Calculated properties

WMoTe4 (Cm), +0.8% uniaxial strain along [010]; rev-vdW-DF2; volume: 25.7 Å³/atom
Ga₃Al₃NP₅ (Cm), +3% uniaxial strain along [010]; MACE-MPA-0+D3(BJ) (machine-learned potential); volume: 18.7 Å³/atom
Cr₆Cu₂CN (Fm-3m), +3.6% biaxial strain in the (111) plane; r²SCAN; volume: 11.1 Å³/atom
ordered In₀.₇₅Ga₀.₂₅P (Cm), -0.5% biaxial strain in the (100) plane; PBE; volume: 24.8 Å³/atom
SrTiO₃ (R3m), +2.25% biaxial strain in the (11-20) plane; rev-vdW-DF2; volume: 12.6 Å³/atom; vs measured: unstrained SrTiO3 (Pm-3m): volume = 11.85 Å³/atom (diffraction)
fcc Au; optB88-vdW; volume: 18.3 Å³/atom; vs measured: volume = 16.88 Å³/atom (293 K, diffraction)
Fe₂CoNiB₂ (Pma2), +1% biaxial strain in the (001) plane; PET-OMat-S (machine-learned potential); volume: 9.0 Å³/atom
ordered Mg₀.₅Zn₀.₅O (P4/mmm), -2.4% uniaxial strain along [110]; PET-OMAD-S+D3(BJ) (machine-learned potential); volume: 9.3 Å³/atom
Hf₂Ti₂VN₅ (C2/m), -1% biaxial strain in the (001) plane; PBEsol; volume: 9.9 Å³/atom
ordered Hf₀.₅Ti₀.₅Si₂N₄ (Pm); PET-OMAD-S (machine-learned potential); volume: 11.8 Å³/atom
Sc₂BiAlO₆ (P-6m2); SevenNet-l3i5+D3(BJ) (machine-learned potential); volume: 12.9 Å³/atom
Ga7AlN8 (P-4m2); PBEsol; volume: 11.3 Å³/atom
Cu2CdSnO4 (I4mm), at 5 GPa; rev-vdW-DF2; volume: 11.9 Å³/atom
Ga₂AlNSb₂ (I-4m2); PET-MAD-S 1.6 (machine-learned potential); volume: 22.1 Å³/atom
La₂CoSiO₆ (P4/mmm); MACE-MPA-0 (machine-learned potential); volume: 11.4 Å³/atom
Hf₃BC₂ (I4/mmm), at 16 GPa; PBE; volume: 12.2 Å³/atom
KLiNb2O6 (R32), at 6 GPa; PBEsol; volume: 11.4 Å³/atom
rutile TiO₂, -1.5% biaxial strain in the (001) plane; Buckingham (force field); volume: 9.9 Å³/atom; vs measured: unstrained TiO2 (P42/mnm): volume = 10.39 Å³/atom (300 K, diffraction)
YTiAl₂O₆ (I-42m); SevenNet-l3i5 (machine-learned potential); volume: 9.8 Å³/atom
ZrTi4N5 (I4/m), -3% uniaxial strain along [100]; MACE-MPA-0 (machine-learned potential); volume: 10.0 Å³/atom
Sc₂PBr (Fmmm), at 3 GPa; PBEsol; volume: 19.2 Å³/atom
ordered Hg₀.₅Zn₀.₅Se (P3m1); PBE; volume: 27.1 Å³/atom
Bi₃SbTe₆ (R3m), -1.5% biaxial strain in the (0001) plane; LDA; volume: 32.3 Å³/atom
TiAl3-type NbGa₃, at 15 GPa; PBEsol; volume: 14.1 Å³/atom; vs measured: NbGa3 (I4/mmm) at ambient pressure: volume = 15.65 Å³/atom (293 K, diffraction)